Calculated properties

| crystal | space group | system | expt. | functional | result |
|---|---|---|---|---|---|
| hexagonal close-packed nickel | - | - | Ni (Fm-3m): ordered moment = 0.62 μB (for Ni, neutron scattering) | DFT (PBE) | D(E) averaged from about 0.2 eV below to about 0.2 eV above E<sub>F</sub> 1.941 states/eV per atom; spin polarization around the Fermi energy -82.97 %; maximum local spin moment 0.678 μ_B |
| MoNbS<sub>2</sub>Se<sub>2</sub> | Cm | - | - | PBE+D3(BJ) | E<sub>form</sub> -0.93 eV atom⁻¹ |
| Sr<sub>3</sub>VSbBi<sub>2</sub> | Cmce | - | - | DFT (PBE) | E<sub>form</sub> -0.61 eV atom⁻¹ |
| L11 PtCo | R-3m | at 12 GPa | PtCo (CuAuI type, P4/mmm) at ambient pressure: ordered moment = 1.6 μB (for Co, atomically ordered) | DFT (PBE) | density of states at the Fermi level 0.973 states/eV per atom; avg. Fermi velocity v<sub>F</sub> 4.380 10⁵ m/s; spin polarization around the Fermi energy -61.73 %; maximum local spin moment 1.859 μ_B |